| Compound | Symmetry | Case | Theory | Remark | Result | observed |
|---|---|---|---|---|---|---|
| Mg2GeO4 | Cmc21 | - | MS1 | - | E_f -2.36 eV per atom | - |
| CsCl-type PtAl | - | - | MS1 | - | E_f -1.06 eV per atom | PtAl (P213): formation enthalpy -199.9 kJ/mol, or -1.036 eV/atom (quoted from the de Boer and Pretorius compilations) |
| TaNb2Au6Ga3 | No. 65 | - | r2SCAN | - | wavenumber of the lowest-lying optical phonon at the Brillouin zone centre (negative if imaginary) 53.08 cm^-1 | - |
| Rb2PdC2 | No. 164 | - | rMGGAC | - | calculated VBM–CBM gap 1.76 eV | optical gap 2.77 eV (at the absorption edge's inflection point, at an unstated temperature, by diffuse reflectance, on a powder) |
| AgCu3Al2 | No. 65 | - | r2SCAN+rVV10 | - | E_f -0.12 eV per atom | - |
| L12 Pt3Sn | No. 221 | biaxial ε∥ = -1%, (001) plane | r2SCAN | - | wavenumber of the lowest-lying optical phonon at the Brillouin zone centre (negative if imaginary) 85.39 cm^-1 | - |
| ordered In0.5Ga0.5Se | No. 156 | +4.5% [11-20]/[0001] shear strain | vdW-DF | - | strain energy 0.874 meV/atom; shear component of the stress tensor 0.187 GPa | - |
| Ti4ZnCoN2 | No. 38 | biaxial ε∥ = +2.4%, (010) plane | r2SCAN | without LO-TO splitting | highest-frequency Γ mode without LO–TO splitting 610 cm^-1 | - |
| Pb3GeS3Se | No. 47 | - | mBEEF | - | E_f -0.39 eV per atom | - |
| RbMgH2F | P4/mmm | - | HSE06 | - | calculated VBM–CBM gap 3.78 eV | - |
| Pt2AgAu5 | I4/mmm | -3% uniaxial strain along [110] | PBEsol | - | cell volume per atom 16.4 Å³ per atom | - |
| Pd | Fm-3m | - | LDA | - | mean linear expansion coefficient α at 300 K 9.591 10⁻⁶/K; macroscopic Grüneisen parameter at 300 K 2.253 | linear thermal expansion coefficient 11.8 10⁻⁶/K (fcc, 293 K), Grüneisen parameter 2.23 (fcc, 298 K, from expansion, compressibility and heat capacity) |
| Li3H3I2ClBr3 | No. 8 | biaxial ε∥ = +0.5%, (001) plane | r2SCAN | - | longest Br bond length in the first coordination shell 2.766 angstrom; ε⊥ (normal to the (001) plane) -0.235 % | - |
| FeIr3 | P4/mmm | - | OFR2 | - | electronic DOS in a window of about ±0.4 eV centered on the Fermi energy 1.023 states/eV per atom; largest local magnetic moment (spin contribution) 2.711 μ_B | - |
| Be2Zn2TeSe3 | No. 6 | biaxial ε∥ = -1%, (100) plane | r2SCAN | without LO-TO splitting | highest-frequency Γ mode without LO–TO splitting 504 cm^-1 | - |
| BaNi3 | No. 166 | - | LDA | - | cell volume per atom 18.0 Å³ per atom | - |
| Cs2NaInH6 | No. 225 | - | r2SCAN | - | cell volume per atom 17.4 Å³ per atom | - |
| indium(III) phosphide | - | biaxial ε∥ = +2%, (110) plane | GFN1-xTB (tight binding) | - | strain energy 7.386 meV/atom; mean in-plane stress (negative in compression) 2.214 GPa | - |
| Rb2NbSeCl5 | No. 107 | pressurized to 2 GPa | r2SCAN | - | wavenumber of the lowest-lying optical phonon at the Brillouin zone centre (negative if imaginary) 35.39 cm^-1; average ε∞ 3.762; direction-averaged n(0) 1.940 | - |
| IrCo4 | No. 166 | - | PET-OMat-S (machine-learned potential) | - | cell volume per atom 11.9 Å³ per atom | - |
| SrP | No. 12 | - | r2SCAN | - | electronic DOS in a window of about ±0.2 eV centered on the Fermi energy 0.052 states/eV per atom | - |
| Mg2ZnCdTe4 | No. 6 | biaxial ε∥ = -1.2%, (001) plane | r2SCAN | - | cell length a 7.330 angstrom; lattice parameter b 4.457 angstrom; c lattice constant 7.934 angstrom; volumetric mass density 4.720 g/cm³; mean nearest-neighbour distance 2.719 angstrom; minimum first-shell distance around Cd 2.809 angstrom | - |
| B2 RhIn | - | biaxial ε∥ = -2%, (001) plane | BEEF-vdW | doubtful | strain energy -2.966 meV/atom | - |
| AuAlS2 | No. 122 | - | r2SCAN+D3(BJ) | doubtful: it includes the strain energy of another functional's geometry | E_f -0.76 eV per atom | - |
| In3Al2P3As2 | No. 44 | biaxial ε∥ = +2%, (001) plane | HSE06 | - | cell length a 4.180 angstrom; lattice parameter b 4.190 angstrom; c lattice constant 28.47 angstrom; volumetric mass density 4.270 g/cm³; mean nearest-neighbour distance 2.508 angstrom; minimum first-shell distance around P 2.427 angstrom | - |
| In4P2BiSb | No. 115 | - | HISS | doubtful: the gap is so narrow that the bands may be inverted | average electron effective mass 0.02 m₀ | - |
| TiMo4Al3 | No. 139 | - | EAM (force field) | - | cell volume per atom 17.5 Å³ per atom | - |
| Heusler TiCo2Al | Fm-3m | - | SevenNet-0 (machine-learned potential) | without LO-TO splitting | highest-frequency Γ mode without LO–TO splitting 223 cm^-1 | - |
| FrNS3 | R3m | - | PBEsol | - | wavenumber of the lowest-lying optical phonon at the Brillouin zone centre (negative if imaginary) 63.73 cm^-1 | - |
| nickel phosphorus triselenide | No. 12 | +3.6% (001) biaxial strain, out-of-plane dimension fixed | r2SCAN+rVV10 | not the ground state | mean nearest-neighbour distance 2.298 angstrom; minimum first-shell distance around Se 2.233 angstrom; longest Se bond length in the first coordination shell 2.235 angstrom | - |
| YBiO2I2 | No. 99 | biaxial ε∥ = +3%, (001) plane | MS2 | - | calculated VBM–CBM gap 1.87 eV | - |
| PtAlSn | No. 216 | - | PBEsol | - | E_f -0.67 eV per atom | - |